Computed values

compound & space group & system & theory & remark & result & observed \\
\hline
tetragonal Co2 Fe1 Pt1 & I$\bar{4}$m2, #119 & - & PET-OMat-S (machine-learned potential) & - & elastic constant C44 108.4 GPa; Poisson's ratio (Hill average) 0.267; longitudinal speed of sound in a polycrystal 4.509 km/s; transverse speed of sound in a polycrystal 2.542 km/s; elastic Debye temperature 363.6 K & - \\
rhombohedral Ca3 In4 O9 & R32, #155 & - & DFT-PBEsol & - & energy of formation -2.11 eV per atom & - \\
monoclinic Hf3 In1 N4 Zr2 & Cm, #8 & - & PET-MAD-S 1.6 (machine-learned potential) & - & transverse speed of sound in a polycrystal 2.869 km/s; elastic Debye temperature 390.3 K & - \\
triclinic Ge1 Se6 Ti1 & P$\bar{1}$, #2 & Y substitutional on Ti, 1/4 substitution & DFT (LDA) & doubtful: it includes the strain energy of another functional's geometry & substitution energy 0.17 eV & - \\
(11$\bar{2}$0) wurtzite manganese(II) telluride surface & - & film thickness 6.6 Å & optB86b-vdW & not the ground state & work function 4.86 eV & MnTe (P63mc): work function = 4.2 eV (film, UPS) \\
monoclinic Hf1 N6 Nb1 Ti4 & Pm, #6 & neutral N vacancy defect (next to 1 Hf and 5 Ti), periodic cell with 24 atoms & HISS & - & density of states within about 0.4 eV of the Fermi level 0.300 states/eV per atom & - \\
tetragonal Fe1 Mg2 Rh4 Zr1 & P4/mmm, #123 & Ca substitutional on Mg (site 2 of 2), 1/8 substitution & DFT-PBEsol & - & density of states within about 0.4 eV of the Fermi level 0.402 states/eV per atom; spin polarisation near the Fermi level -16.65 %; net spin moment of the cell 16.97 μB; largest spin moment on one atom 3.262 μB & - \\
monoclinic C5 Hf6 N2 Ti1 & Cm, #8 & neutral Hf vacancy defect (site 1 of 6), 42-site supercell, all Δμ = 0 relative to the elemental phases & r²SCAN+rVV10 & doubtful: it includes the strain energy of another functional's geometry & defect formation energy 7.98 eV & - \\
AgGe2As3 & Cc & (010) surface, 12.2 Å film & DFT-r2SCAN & - & ionization potential 4.82 eV & - \\
Au2 Cs1 K2 & - & slab model of the (100) surface, film thickness ~10 Å, plane indexed on the ordered lattice & N12 & - & density of states within about 0.2 eV of the Fermi level 0.489 states/eV per atom & - \\
orthorhombic In1 Ni10 Sn5 & Immm, #71 & - & DFT-r2SCAN & - & density 9.584 g/cm³; mean distance to the nearest neighbour 2.554 Å; lattice constant a 6.728 Å; lattice constant b 8.119 Å; lattice constant c 8.217 Å; mean distance from In to its 12 nearest neighbours 2.769 Å & - \\
tetragonal Mo4 W3 & I4/mmm, #139 & neutral Mo vacancy defect (site 2 of 2), periodic cell with 35 atoms & DFT-PBEsol & - & density of states within about 0.4 eV of the Fermi level 0.574 states/eV per atom & - \\